Simulation summary

CdZrO3 (space group R3c), +1.5% uniaxial strain along [1-100] by DFT-PBEsol => average volume per atom 12.9 Å³ per atom
monoclinic Ge1 Ni2 Si1 (space group #4) by DFT-PBE => average volume per atom 12.4 Å³ per atom
cubic BaTiO3 by CHGNet 0.3.0 (machine-learned potential) => average volume per atom 13.2 Å³ per atom [experimental value: volume 12.86 Å³/atom (diffraction)]
HfZr3Se8 (space group P4/mmm), at 5 GPa by PET-OMAD-S (machine-learned potential) => average volume per atom 21.7 Å³ per atom
Ti (space group Fm-3m) by EAM (force field) => average volume per atom 17.9 Å³ per atom [experimental value: Ti (P63/mmc): volume 17.64 Å³/atom (diffraction)]
MgAl3B8 (space group Pmmm) by DFT-r2SCAN => average volume per atom 8.6 Å³ per atom
trigonal S3 Se4 Te1 W4 (space group #156), pressurized to 1.5 GPa by PET-OMat-S+D3(BJ) (machine-learned potential) => average volume per atom 19.1 Å³ per atom
alpha-BiI by r2SCAN+rVV10 => average volume per atom 40.2 Å³ per atom [experimental value: volume 39.31 Å³/atom (diffraction)]
monoclinic As2 Nb3 P2 Ta1 (space group #8), -0.8% uniaxial deformation along [100] by DFT-PBE => average volume per atom 16.7 Å³ per atom
beta-Nb2N (space group P-31m) by MACE-MPA-0 (machine-learned potential) => average volume per atom 13.8 Å³ per atom
orthorhombic C1 Sn7 (space group #38) by DFT-r2SCAN => average volume per atom 30.0 Å³ per atom
orthorhombic B7 Cr3 Ho3 P1 (space group #25) by DFT-PBE => average volume per atom 11.8 Å³ per atom
monoclinic Nb1 Ni2 Zr1 (space group #6), -1.2% uniaxial deformation along [010] by DFT-PBEsol => average volume per atom 15.1 Å³ per atom
orthorhombic Ge1 O4 Zr1 (space group #26) by DFT-PBE => average volume per atom 11.9 Å³ per atom [experimental value: Ge1 O4 Zr1 (I41/a): volume 10.41 Å³/atom (diffraction)]
KMgH3 (space group Pm-3m) by DFT-r2SCAN => average volume per atom 12.7 Å³ per atom [experimental value: volume 13.04 Å³/atom (diffraction)]
cubic Bi1 Na3 Se3 (space group #198) by DFT-PBE => average volume per atom 26.3 Å³ per atom
trigonal Ga1 In3 S1 Se3 (space group #156), under biaxial strain of -1.2% in the (0001) plane by PET-OMAD-S+D3(BJ) (machine-learned potential) => average volume per atom 25.2 Å³ per atom
orthorhombic H8 Pb1 V1 (space group #38) by DFT-PBEsol (remark: not the ground state) => average volume per atom 8.3 Å³ per atom
CsSrF3 (space group Pm-3m) by PET-MAD-S 1.6 (machine-learned potential) => average volume per atom 21.6 Å³ per atom
tetragonal Hf1 N3 Zr2 (space group #139), under biaxial strain of +2% in the (100) plane by DFT-PBEsol => average volume per atom 12.0 Å³ per atom
rhombohedral Sc2 Se1 Te2 (space group #166) by PBE+D3(BJ) => average volume per atom 25.9 Å³ per atom
tetragonal B1 La1 N1 Ni1 (space group #129), under biaxial strain of -1.5% in the (100) plane by PET-MAD-S 1.6 (machine-learned potential) => average volume per atom 12.7 Å³ per atom [experimental value: unstrained B1 La1 N1 Ni1 (P4/nmm): volume 13.29 Å³/atom (diffraction)]
orthorhombic Be1 Cd1 F4 (space group #65) by DFT-PBEsol => average volume per atom 11.1 Å³ per atom
La2PtAlSn2 (space group Imm2), +1.6% biaxial strain in the (001) plane by SevenNet-l3i5 (machine-learned potential) => average volume per atom 27.2 Å³ per atom